Computed values

## 2H-CuScO2 in P63/mmc, hexagonal
r²SCAN results
CBM effective mass: 1.16 mₑ

## La4PdTl12 in I4/mmm, tetragonal
r²SCAN results
cell volume per atom: 29 A^3/atom

## KHgScSe3 in Cmcm, orthorhombic
HSE results
calculated minimum direct energy gap: 2.15 eV

## RuPd3Al4 in Im-3m, cubic
a learned potential, at 300 K with vibrations, on a structure that the potential relaxed and DFT didn't results
finite-temperature volume V at 300 K (MLIP, vibrations included): 13.85 A^3/atom

## Hg6(PF6)Te4F3 in R-3, rhombohedral
r²SCAN results
calculated density: 5.71 g/cm3
decomposition energy ΔE_d (compound minus competing phases): -8 meV atom⁻¹
cohesive energy E_c: 2.66 eV atom⁻¹

## ZrW3Tc4 in Im-3m
anisotropic Eliashberg theory in PBEsol results
superconducting critical temperature T_c (anisotropic Migdal–Eliashberg): 6.0 K

## Li4Pd2SiAs in P-4m2, tetragonal
r2SCAN, for the best-conducting or the mean polarisation results
lowest plasmon energy ħω_p (highest-conductivity or averaged polarization): 2.56 eV

## Tl2HfCl6 in Fm-3m, cubic
r2SCAN+rVV10, averaged at 300 K results
average hole effective mass: 1.52 mₑ

## phosgenite (Pb2(CO3)Cl2)
r2SCAN+rVV10 results
cell volume per atom: 18 A^3/atom
observed: volume 18.48 Å³/atom (diffraction)

## frankdicksonite (BaF2)
optB86b-vdW results
calculated density: 4.93 g/cm3
observed: density 4.89 g/cm³ (printed as specific gravity)

## Ac4SbTe7 in P-4m2
r2SCAN+rVV10 results
cell volume per atom: 34 A^3/atom

## C15 TaV2 in Fd-3m
r2SCAN, from the Fermi surface results
⟨ω_p⟩: 3.29 eV